DFT results

DFT-HSE06 predicts that Ga<sub>2</sub>In<sub>3</sub>N<sub>7</sub>Sc<sub>2</sub> [I4mm] (under 4 GPa pressure) has a calculated bandgap energy of 1.13 eV. DD-RSH-CAM gives Sr3Fe3Si2NbO14 [P321] (spins parallel) a calculated bandgap energy of 6.00 eV. DFT (LDA) predicts that F<sub>3</sub>OPd [C2/m] has a calculated bandgap energy of 0.00 eV. DFT-PBEsol gives Ir<sub>2</sub>MnTa [Pmmm] (under 8 GPa pressure) (remark: not the ground state) a calculated bandgap energy of 0.00 eV. WC predicts that CuF<sub>6</sub>Pb [P-3] (remark: doubtful) has a calculated bandgap energy of 0.00 eV. DFT-HSE06 gives Ni<sub>4</sub>Si<sub>4</sub>Y<sub>3</sub> [Immm] a calculated bandgap energy of 0.00 eV. PBEsol+DMFT predicts that MgO<sub>5</sub>V<sub>2</sub> [Cmcm] (uniaxial strain ∥ [001]: +2.4%) has a calculated bandgap energy of 1.18 eV. AM05 predicts that CLa<sub>2</sub>Pb<sub>2</sub>Ru<sub>2</sub> [C2/m] (under 1 GPa pressure) has a calculated bandgap energy of 0.00 eV. DFT-HSE06 gives HgO<sub>6</sub>Pb<sub>5</sub> [C2/m] a calculated bandgap energy of 1.25 eV. DFT-HSE06 predicts that Mn<sub>4</sub>MoTi [F-43m] has a calculated bandgap energy of 0.00 eV. r2SCAN+SOC gives Bi<sub>3</sub>Pd<sub>8</sub>SbSr<sub>4</sub> [Fmm2] a calculated bandgap energy of 0.00 eV. DFT-r2SCAN gives PbSe<sub>6</sub>Sn<sub>5</sub> [C2/m] a calculated bandgap energy of 0.00 eV. rVV10 gives ScPd2Ga4 [R-3m] a calculated bandgap energy of 0.00 eV. DFT-HSE06 gives Fe<sub>2</sub>Ni<sub>2</sub>Pt<sub>5</sub>Si [P4/mmm] a calculated bandgap energy of 0.00 eV. MN15 predicts that Cd<sub>5</sub>S<sub>2</sub>Te<sub>4</sub>Zn [Cm] (+3% biaxial strain in (001), no Poisson relaxation) has a calculated bandgap energy of 2.04 eV. DFT (LDA) predicts that CoCuIrTi [F-43m] (in the TiIrCoAl lattice) has a calculated bandgap energy of 0.00 eV. r2SCAN+D3(BJ) gives C<sub>5</sub>H<sub>6</sub>N<sub>2</sub>O<sub>4</sub> [P-1] (under 6 GPa pressure) a calculated bandgap energy of 3.44 eV. In the lab, InSe (ε and β) shows a band gap of 1.25 eV (298 K, direct, approximate). RS-DDH predicts that indium monoselenide (InSe) [P6<sub>3</sub>mc] has a calculated bandgap energy of 1.16 eV. DFT-r2SCAN gives Sc3TiSn2N2 [P3m1] (+1.6% biaxial strain in the (0001) plane, other dimensions held) a calculated bandgap energy of 0.00 eV. DFT-PBEsol gives BiCl<sub>6</sub>Rb [R-3m] (in the CsBiCl<sub>6</sub> lattice) a calculated bandgap energy of 0.42 eV. B3PW91 predicts that C<sub>8</sub>H<sub>6</sub>F<sub>3</sub>NO [P-1] (under 4.5 GPa pressure) has a calculated bandgap energy of 4.45 eV. RS-DDH gives Mg<sub>2</sub>O<sub>5</sub>Te [Cmcm] a calculated bandgap energy of 5.33 eV. DFT-HSE06 predicts that Cd<sub>2</sub>MgSSe<sub>2</sub> [Cmc2<sub>1</sub>] has a calculated bandgap energy of 2.51 eV. Experimentally, MgSb2O6 (P42/mnm) has an optical gap of 4.05 eV (the middle of three measurements from 3.86 to 4.3 eV, at an unstated temperature). HSE12 gives magnesium antimonate (MgSb<sub>2</sub>O<sub>6</sub>) [P-31m] a calculated bandgap energy of 4.78 eV. DFT-r2SCAN gives SnPd4In [Cmmm] a calculated bandgap energy of 0.00 eV. DFT-HSE06 gives UBC [Cmcm] a calculated bandgap energy of 0.00 eV. SCAN+rVV10 predicts that GeCl4 [I-42m] (at 6 GPa) has a calculated bandgap energy of 4.25 eV. r2SCANh gives CaCu<sub>3</sub>InS<sub>4</sub> [Ama2] a calculated bandgap energy of 1.61 eV. Measurements on AlN (P63mc) find a band gap of 6.2 eV (2H, 300 K). TM predicts that aluminum nitride (AlN) has a calculated bandgap energy of 4.29 eV. As measured, unstrained W2C (hexagonal) has a band gap of 0 eV (a metal, no gap). DFT-r2SCAN gives epsilon-Fe2N-type ditungsten carbide (ε<sub>biax</sub> = -1% in the (11-20) plane) a calculated bandgap energy of 0.00 eV. When C18H10Cl2O2S2 (P-1) is measured, the optical gap is 2.08 eV (295 K, optical spectroscopy). HSE06+D3(BJ) predicts that C<sub>18</sub>H<sub>10</sub>Cl<sub>2</sub>O<sub>2</sub>S<sub>2</sub> [P-1] has a calculated bandgap energy of 2.01 eV. DFT-HSE06 predicts that Al<sub>2</sub>As<sub>5</sub>Ga<sub>2</sub>In<sub>3</sub>N<sub>2</sub> [Cm] has a calculated bandgap energy of 0.28 eV.